DFT results

calcite-type gallium orthoborate [R-3c] was studied in DFT-PBEsol (remark: without LO-TO splitting), where its highest phonon wavenumber at q = 0 (without LO–TO splitting) equals 1236 cm^-1.
Yb2SO [P4/mmm] was studied in DFT-PBE (remark: without LO-TO splitting), where its highest phonon wavenumber at q = 0 (without LO–TO splitting) equals 321 cm^-1.
SrMgGe [F-43m] was studied in DFT-PBEsol (remark: without LO-TO splitting), where its highest phonon wavenumber at q = 0 (without LO–TO splitting) equals 198 cm^-1.
MgZnSe2 [P3m1] ((0001) in-plane biaxial strain of +0.8%) was studied in DFT-PBE (remark: without LO-TO splitting), where its highest phonon wavenumber at q = 0 (without LO–TO splitting) equals 278 cm^-1.
B4N3P [Cm] ((001) in-plane biaxial strain of -1.5%) was studied in DFT-PBEsol (remark: without LO-TO splitting), where its highest phonon wavenumber at q = 0 (without LO–TO splitting) equals 1098 cm^-1.
Within MACE-MPA-0 (machine-learned potential), KLaZr2O6 [I-42m] (remark: without LO-TO splitting) is found to have a highest phonon wavenumber at q = 0 (without LO–TO splitting) of 725 cm^-1.
Within PET-OMat-S (machine-learned potential), PtCoFe6 [R-3m] (remark: without LO-TO splitting) is found to have a highest phonon wavenumber at q = 0 (without LO–TO splitting) of 260 cm^-1.
Within DFT (LDA), a sheet of CdPbO2 (remark: without LO-TO splitting) is found to have a highest phonon wavenumber at q = 0 (without LO–TO splitting) of 519 cm^-1.
wurtzite zinc telluride ((0001) in-plane biaxial strain of -0.5%) was studied in DFT-PBE (remark: without LO-TO splitting), where its highest phonon wavenumber at q = 0 (without LO–TO splitting) equals 174 cm^-1. Experimentally, unstrained ZnTe (zinc blende, F-43m) has a highest zone-centre phonon of 177 cm⁻¹ (single crystal, 300 K, off-resonance Raman).
Within GFN1-xTB (tight binding), Ge3Si [C2/m] ((100) in-plane biaxial strain of +1.6%) (remark: without LO-TO splitting) is found to have a highest phonon wavenumber at q = 0 (without LO–TO splitting) of 359 cm^-1.
Within PET-OMAD-S+D3(BJ) (machine-learned potential), AsPSeTe2 [R3m] (remark: without LO-TO splitting) is found to have a highest phonon wavenumber at q = 0 (without LO–TO splitting) of 301 cm^-1.
A sheet of Sb2STe2 (in-plane strain: +0.75%, biaxial) was studied in PBE+D3 (remark: without LO-TO splitting), where its highest phonon wavenumber at q = 0 (without LO–TO splitting) equals 219 cm^-1.
GeSSe [P3m1] was studied in RPBE+D3 (remark: without LO-TO splitting), where its highest phonon wavenumber at q = 0 (without LO–TO splitting) equals 348 cm^-1.
Within Stillinger-Weber (force field), a sheet of MoSeTe (in-plane strain: +1%, biaxial) (remark: without LO-TO splitting) is found to have a highest phonon wavenumber at q = 0 (without LO–TO splitting) of 379 cm^-1.
Within SevenNet-l3i5 (machine-learned potential), TiInO3 [R3c] (remark: without LO-TO splitting) is found to have a highest phonon wavenumber at q = 0 (without LO–TO splitting) of 575 cm^-1.
PtCu3Sn4 [P2/m] was studied in PET-OMat-S (machine-learned potential) (remark: without LO-TO splitting), where its highest phonon wavenumber at q = 0 (without LO–TO splitting) equals 235 cm^-1.
Within optB88-vdW, niobium monophosphide [I4_1md] (+1.5% [001] uniaxial strain) (remark: without LO-TO splitting) is found to have a highest phonon wavenumber at q = 0 (without LO–TO splitting) of 371 cm^-1. In the lab, unstrained NbP (non-centrosymmetric body-centred tetragonal (NbAs type), I41md) shows a highest zone-centre phonon of 389.2 cm⁻¹ (single crystal, 300 K, polarized micro-Raman).
Within MACE-MPA-0 (machine-learned potential), wurtzite zinc monoxide (-0.8% [1-100] uniaxial strain) (remark: without LO-TO splitting) is found to have a highest phonon wavenumber at q = 0 (without LO–TO splitting) of 506 cm^-1. As measured, ZnO (P63mc) has a highest zone-centre phonon of 552 cm⁻¹ (the silent B1 mode, at 10 K, by inelastic neutron scattering, on a single crystal).
diindium trisulfide [R-3m] ((0001) in-plane biaxial strain of -0.75%) was studied in DFT (LDA) (remark: without LO-TO splitting), where its highest phonon wavenumber at q = 0 (without LO–TO splitting) equals 299 cm^-1. When unstrained In2S3 (tetragonal defect spinel, I41/amd) is measured, the highest zone-centre phonon is 367 cm⁻¹ (Raman scattering).
Within DFT-PBE, Mg3ZnO4 [Imm2] (+2% uniaxial deformation along [100], cell otherwise fixed) (remark: without LO-TO splitting) is found to have a highest phonon wavenumber at q = 0 (without LO–TO splitting) of 527 cm^-1.
Within MACE-MPA-0 (machine-learned potential), PbSi2N4 [Cc] (remark: without LO-TO splitting) is found to have a highest phonon wavenumber at q = 0 (without LO–TO splitting) of 849 cm^-1.
HfTi4NbC6 [P3m1] was studied in PET-MAD-S 1.6 (machine-learned potential) (remark: without LO-TO splitting), where its highest phonon wavenumber at q = 0 (without LO–TO splitting) equals 715 cm^-1.
Within DFT-PBEsol, a sheet of moly disulfide (in-plane strain: -1.6%, biaxial) (remark: without LO-TO splitting) is found to have a highest phonon wavenumber at q = 0 (without LO–TO splitting) of 479 cm^-1.
AlB2-type ScB2 [P6/mmm] (-1.5% uniaxial strain along [1-100]) was studied in DFT-PBE (remark: without LO-TO splitting), where its highest phonon wavenumber at q = 0 (without LO–TO splitting) equals 816 cm^-1.
Within DFT-PBEsol, Ga3AlAs4 [P3m1] (+1.5% uniaxial strain along [0001]) (remark: without LO-TO splitting) is found to have a highest phonon wavenumber at q = 0 (without LO–TO splitting) of 357 cm^-1.
Within Tersoff (force field), SiGe7 [Pmm2] (remark: without LO-TO splitting) is found to have a highest phonon wavenumber at q = 0 (without LO–TO splitting) of 424 cm^-1.
ScGaO3 [R3c] was studied in DFT-PBEsol (remark: without LO-TO splitting), where its highest phonon wavenumber at q = 0 (without LO–TO splitting) equals 642 cm^-1.
Within DFT-PBE, HfZrN2 [P4/mmm] (remark: without LO-TO splitting) is found to have a highest phonon wavenumber at q = 0 (without LO–TO splitting) of 496 cm^-1.
Within EAM (force field), TiWCo4 [F-43m] (remark: without LO-TO splitting) is found to have a highest phonon wavenumber at q = 0 (without LO–TO splitting) of 427 cm^-1.
K2CaNI [P4/mmm] was studied in DFT-PBE (remark: without LO-TO splitting), where its highest phonon wavenumber at q = 0 (without LO–TO splitting) equals 366 cm^-1.
Al3In [Pm-3m] (+0.75% biaxial strain in the (111) plane) was studied in DFT-PBE (remark: without LO-TO splitting), where its highest phonon wavenumber at q = 0 (without LO–TO splitting) equals 235 cm^-1.
Within MACE-MPA-0+D3(BJ) (machine-learned potential), wurtzite gallium(III) antimonide (remark: without LO-TO splitting) is found to have a highest phonon wavenumber at q = 0 (without LO–TO splitting) of 214 cm^-1. In the lab, GaSb (F-43m) shows a highest zone-centre phonon of 226 cm⁻¹ (by Raman scattering, on a bulk sample).